DFT results

lanthanum disilicide (LaSi$_{2}$) [No. 191]
functional: AM05
calculated band gap: 0.00 eV
experiment: LaSi2 (C_c): band gap = 0 eV (a metal, no gap)

tetragonal scheelite bismuth vanadate
functional: optB88-vdW
calculated band gap: 2.24 eV

tetragonal AlScCu2Se4 [#121]
functional: DFT-HSE06
calculated band gap: 2.31 eV

Sc3CoAl3Ge2 [P-62m], +1.5% biaxial strain in the (10-10) plane, other dimensions held
functional: DFT-HSE06
calculated band gap: 0.00 eV

InAlAsSb [No. 25]
functional: DFT-r2SCAN
calculated band gap: 0.56 eV

TiPtSi [No. 216]
functional: DFT-PBEsol
calculated band gap: 0.90 eV

scheelite-type barium molybdate [No. 88]
functional: DD-RSH-CAM
calculated band gap: 7.46 eV
experiment: optical gap = 4.47 eV (scheelite, powder, ball-milled 30 min at 850 rpm, crystallite size 27 nm, UV-Vis absorption)

Cu2TlAlSe4 [I-42m]
functional: DFT-r2SCAN
calculated band gap: 0.00 eV

Au$_{3}$VS$_{2}$Te$_{2}$ [No. 35]
functional: M06
calculated band gap: 1.67 eV

YTeH [No. 187], under uniaxial strain of -2.4% in the [0001] direction
functional: DD-RSH-CAM
calculated band gap: 1.92 eV

Mg$_{3}$ZnS$_{2}$Se$_{2}$ [No. 160]
functional: DFT-PBEsol
calculated band gap: 1.97 eV

MgZn3Te4 [P-4m2]
functional: PBEsol+U
calculated band gap: 1.41 eV
experiment: MgZn3Te4 (alloy, F-43m): band gap = 2.4 eV (UV-vis-NIR transmittance)

TaCoAl [No. 74]
functional: DFT-HSE06
calculated band gap: 0.00 eV

CaMg$_{3}$Sb$_{2}$N$_{6}$ [No. 1]
functional: HISS+SOC
calculated band gap: 3.42 eV

InGa$_{3}$NP$_{2}$As [No. 25], biaxially strained by +3% in the (001) plane
functional: GW (G0W0@r2SCAN)
calculated band gap: 0.73 eV

Ca$_{3}$Tl$_{3}$SeS$_{2}$Cl$_{3}$ [No. 8]
functional: DSH
calculated band gap: 3.95 eV

GaAl3PAs3 [Cm]
functional: DFT-HSE06
calculated band gap: 2.09 eV

AlTe [R-3m], +1.5% biaxial strain in the (0001) plane, other dimensions held
functional: r2SCAN+D3(BJ)
calculated band gap: 1.30 eV

LuNiZn$_{4}$ [No. 187]
functional: HSE12s
calculated band gap: 0.00 eV

In3BiTe2 [C2/m]
functional: DFT-PBEsol
calculated band gap: 0.00 eV

MgAg$_{4}$Sn [No. 216]
functional: HISS+SOC
calculated band gap: 0.00 eV

t-zirconia
functional: DD-r2SCANH
calculated band gap: 6.22 eV
experiment: band gap = 5.8 eV (tetragonal)

Cs$_{2}$AcLaTeS$_{3}$ [No. 6]
functional: PBEsol0
calculated band gap: 3.32 eV

LiBaGaSb2 [I-4m2], on the lattice of LiBaInSb2
functional: SOGGA11
calculated band gap: 0.00 eV